Simulation summary

Q: What does r2SCAN+D3(BJ) give for Li2ScYSe4 (P2/m)?
A: The average high-frequency dielectric constant is 6.539 and the zero-frequency electronic refractive index (directional average) is 2.557.

Task: estimate the HSE06 result for Ga2Al2As3Sb (C2) (-1% biaxial strain parallel to (001)).
Answer: longest Sb bond length in the first coordination shell 2.622 angstrom and relative change in the (001) interplanar spacing 0.724 %

Task: estimate the MACE-MPA-0 (machine-learned potential) result for RuPt (P4/mmm) (remark: without LO-TO splitting).
Answer: top zone-centre optical mode 158 cm-1

Q: What does PBEsol give for RbKO2 (C2/c)?
A: The static dielectric constant κ is 6.7.

Task: estimate the HSE06 result for HfTi2InB (P4/mmm).
Answer: bulk elastic modulus 137 GPa

Q: What does r2SCAN+rVV10 give for InAl3N3Sb (P3m1) (remark: without LO-TO splitting)?
A: The top zone-centre optical mode is 768 cm-1.

Q: What does SevenNet-l3i5 (machine-learned potential) give for K6Hg3O (C2/m) (at a pressure of 1 GPa)?
A: The lowest zone-centre optic mode frequency (negative when imaginary) is 14.36 cm-1.

Task: estimate the r2SCAN result for Ba2AgGa (R3m) (remark: doubtful).
Answer: mean magnitude of the group velocity on the Fermi surface 2.921 10⁵ m/s

Task: estimate the SevenNet-l3i5 (machine-learned potential) result for Li2InI3 (P-4m2) (at a pressure of 4 GPa).
Answer: V/N 29.3 A^3/atom

Q: What does PET-OMAD-S (machine-learned potential) give for TiNi2 (Fd-3m) ([001] axis strained uniaxially by -0.8%)?
A: The E_strain is 0.462 meV atom⁻¹ and the axial stress under uniaxial loading (tensile positive) is -1.486 GPa.

Q: What does GFN1-xTB (tight binding) give for Ga4SiO4 (I-4)?
A: The polycrystalline shear modulus in the Voigt-Reuss-Hill approximation is 19.47 GPa, the isotropic Young's modulus in the Voigt–Reuss–Hill (VRH) scheme is 52.51 GPa, the C11 is 71.23 GPa, the C12 is 42.62 GPa, the C13 is 49.85 GPa and the C33 is 109.5 GPa.

Task: estimate the vdW-DF3-opt2 result for CuSn2As3 (Cc) (remark: doubtful: it includes the strain energy of another functional's geometry).
Answer: formation enthalpy -0.03 eV/atom

Q: What does vdW-DF2 give for H2Ba2SOI2 (Cm)?
A: The lowest zone-centre optic mode frequency (negative when imaginary) is 42.87 cm-1.

Task: estimate the r2SCAN result for Ga5Al2NAs6 (R3m) (remark: without LO-TO splitting).
Answer: top zone-centre optical mode 589 cm-1

Q: What does PBEsol+U give for Cu2Ga2O5 (R3m)?
A: The calculated energy band gap is 0.00 eV.

Q: What does PBEsol give for TiAlC2 (P-6m2)?
A: The room-temperature resistivity is 40.4 micro-ohm cm.

Q: What does rev-vdW-DF2 give for Sb2S2Se (R-3m) (at a pressure of 2 GPa) (remark: doubtful: the gap is so narrow that the bands may be crossed or inverted)?
A: The calculated smallest valence-to-conduction band gap at the same k-point is 0.104 eV.
When Sb2S2Se (alloy, Pnma) is measured, the band gap is 1.42 eV (film, optical transmission).

Q: What does r2SCAN give for YBiCu2O4 (P-3m1) (superlattice period 1 + 1)?
A: The effective mass of electrons is 0.63 m₀.

Q: What does r2SCAN-L give for PtNiAgAl3 (P4mm) (on the lattice of PtNiCuAl3)?
A: The mean density of states in a window of roughly ±0.2 eV centred on EF is 0.276 states/eV per atom.

Q: What does r2SCAN give for In3Al2N5 (I-4m2)?
A: The polycrystalline shear modulus in the Voigt-Reuss-Hill approximation is 75.59 GPa, the isotropic Young's modulus in the Voigt–Reuss–Hill (VRH) scheme is 196.8 GPa, the C11 is 293.5 GPa, the C12 is 67.42 GPa and the C13 is 137.9 GPa.

Q: What does HSE06 give for Sc2HfIr2 (P-3m1)?
A: The calculated energy band gap is 0.00 eV.

Task: estimate the r2SCAN result for K5H3F2 (C2/m).
Answer: V/N 20.7 A^3/atom

Task: estimate the SG4 result for Ti2N2S (I4/mmm) (using the Hf2N2S cell parameters) (remark: doubtful: the gap is so narrow that the bands may be crossed or inverted).
Answer: calculated smallest valence-to-conduction band gap at the same k-point 0.077 eV

Task: estimate the HSE03+SOC result for CdLaY (Cmcm).
Answer: calculated energy band gap 0.00 eV

Q: What does HSE06+D3(BJ) give for Ca2GaAl (R3m)?
A: The C13 is 16.85 GPa, the C33 is 26.31 GPa, the C44 is 14.73 GPa and the Poisson's ratio (Voigt–Reuss–Hill average) is 0.211.

Q: What does r2SCAN give for InAl7N5AsP2 (Pm)?
A: The lattice parameter a is 6.002 angstrom, the lattice constant b is 3.453 angstrom, the lattice parameter c is 11.20 angstrom, the calculated density is 3.653 g/cm^3, the average nearest-neighbor distance is 2.016 angstrom and the interaxial angle β in the conventional cell is 90.32 °.

Q: What does PBEsol give for zinc blende boron monophosphide (F-43m) ([001] axis strained uniaxially by -2.4%)?
A: The lowest zone-centre optic mode frequency (negative when imaginary) is 821.2 cm-1, the isotropic average of the lattice thermal conductivity tensor at 300 K is 532.8 W/(m·K), the κ_lat ⊥ c at 300 K is 535.0 W/(m·K), the κL along the c axis at 300 K is 528.4 W/(m·K) and the average lattice thermal conductivity of the isotopically pure crystal at 300 K is 600.4 W/(m·K).
Measurements on unstrained BP (cubic, F-43m) find a thermal conductivity of 500 W/(m K) (298 K). Measurements on unstrained BP (zincblende, F-43m) find a thermal conductivity of 4.6 W/(cm K).

Task: estimate the r2SCAN result for Cu2CdGeS2Te2 (Fmm2).
Answer: formation enthalpy -0.33 eV/atom

Task: estimate the PET-OMat-S (machine-learned potential) result for Cu6InSb (P-6m2).
Answer: bulk elastic modulus 97 GPa

Q: What does r2SCAN+SOC give for V4GaAlN2 (P-6m2)?
A: The V/N is 11.5 A^3/atom.

Q: What does r2SCAN+D3(BJ)-ATM give for NaCuSe (Cmcm) (at a pressure of 4 GPa)?
A: The static dielectric constant κ is 9.8.

Q: What does SOGGA give for YFe2Ga2C (P4/mmm) (-1.5% biaxial strain parallel to (001))?
A: The mean density of states in a window of roughly ±0.2 eV centred on EF is 0.574 states/eV per atom, the E_strain is 8.190 meV atom⁻¹ and the mean in-plane stress σ∥ (positive = tensile) is -6.920 GPa.